Simulation summary

VMnPd6 (space group P4/mmm), at 10 GPa by OFR2 -> net magnetic moment μ 0.6 μB/atom
Bi2Sr2O2Se3 (space group C2/m), +1.5% biaxial strain in the (001) plane by DFT-PBEsol -> atomic volume 25 Å³ per atom; vs observed: unstrained Bi2Sr2O2Se3 (P21/c): volume = 24.33 Å³/atom (295 K, diffraction)